DFT results

- ZrTaC2 (R-3m): PBE volume 12.0 Å³/atom
- ordered Cd0.25Mg0.75S0.25Te0.75 (Pmm2): MACE-MPA-0 (machine-learned potential) volume 32.0 Å³/atom
- GeSb2Se2Te2 (R3m): rev-vdW-DF2 volume 28.5 Å³/atom
- In5GaAs2P4 (P1): r2SCAN+rVV10 volume 25.3 Å³/atom
- ordered Sn0.5Ge0.5Se (P2_1/m): r2SCAN+rVV10 volume 25.6 Å³/atom
- tetragonal ZnF2: MACE-MPA-0 (machine-learned potential) volume 12.3 Å³/atom; vs observed: volume = 11.56 Å³/atom (diffraction)
- MgVF5 (C2/c): r²SCAN volume 12.2 Å³/atom
- ordered Sn0.5Ge0.5O2 (P2_1/c): PBEsol volume 9.9 Å³/atom
- ZrTi2N3 (Immm): rev-vdW-DF2 volume 10.5 Å³/atom
- antifluorite Na2Se (Fm-3m): PBE volume 26.8 Å³/atom; vs observed: volume = 26.31 Å³/atom (diffraction)
- KF (Fm-3m): r2SCAN+D3(BJ)-ATM volume 18.5 Å³/atom; vs observed: volume = 19.11 Å³/atom (diffraction)
- LaRu2P2 (I4/mmm): PBE volume 17.8 Å³/atom
- NbWMo (Fmm2): PET-OMat-S (machine-learned potential) volume 16.7 Å³/atom
- Ca2Y2CAs2 (P-6m2): PBEsol volume 25.1 Å³/atom
- ordered Sn0.375Si0.125Ge0.5 (P-43m): AM05 volume 26.9 Å³/atom
- BaSrBiNbO6 (I-4): SevenNet-0+D3(BJ) (machine-learned potential) volume 15.4 Å³/atom
- SbI3Cl2F6 (P-1): SevenNet-0+D3(BJ) (machine-learned potential) volume 24.9 Å³/atom
- ordered Ga0.25Sc0.75N (Pmm2): PBE volume 13.1 Å³/atom
- TiMo2SnS8 (C2/m): GFN1-xTB (tight binding) volume 19.4 Å³/atom
- ordered ZnTe0.25Se0.75 (P-43m): PBEsol volume 23.8 Å³/atom
- TiCo6Si5Ge (P-6m2): PET-OMat-S (machine-learned potential) volume 11.9 Å³/atom
- Cu6Zn (C2/m): PBEsol volume 11.7 Å³/atom
- VMoW2O10 (Cm): PBEsol volume 12.8 Å³/atom
- wolframite-type ScTaO4: RPBE volume 12.1 Å³/atom